First-principles data

| Crystal | Symmetry | System | Theory | Atomic volume [Å³/atom] | measured |
|---|---|---|---|---|---|
| SnAlCuTe4 | I-4 | - | HSE06 | 31.8 | - |
| PtLa2O2 | I4/mmm | - | PBEsol | 19.3 | - |
| Cd2MgSSe2 | P3m1 | - | PET-OMat-S (machine-learned potential) | 21.8 | - |
| SiO2 | P6_322 | +2.4% uniaxial strain along [0001] | Vashishta (force field) | 15.4 | unstrained SiO2 (P3121): volume = 12.56 Å³/atom (diffraction) |
| ZnCu2Hf3 | P4/mmm | - | PET-OMat-S (machine-learned potential) | 17.3 | - |
| NiCu2W | P4/mmm | - | PBEsol | 12.4 | - |
| HfFeIrIn | F-43m | - | revTPSS | 15.7 | - |
| TaSrP2O8 | C2/m | +2% biaxial strain in the (001) plane | HSE06 | 14.0 | - |
| InAl2As2Sb | Pm | - | MACE-MPA-0 (machine-learned potential) | 27.0 | - |
| Cu2HOCl | P4mm | - | HSE06+D3(BJ) | 12.5 | - |
| Al2Os2NdB | P4/mmm | - | HSE06 | 16.5 | - |
| Rb4Li2BiSb | Amm2 | +1.5% uniaxial strain along [001] | PBEsol | 39.4 | - |
| In4CdMgO8 | F-43m | - | LDA | 13.2 | - |
| NbTaSi2C4 | P3m1 | -3% biaxial strain in the (10-10) plane | LDA | 11.6 | - |
| Al5P2As2Bi | R3m | - | optB88-vdW | 24.0 | - |
| Al4BaGeSi2 | P4/mmm | - | SG4 | 20.8 | - |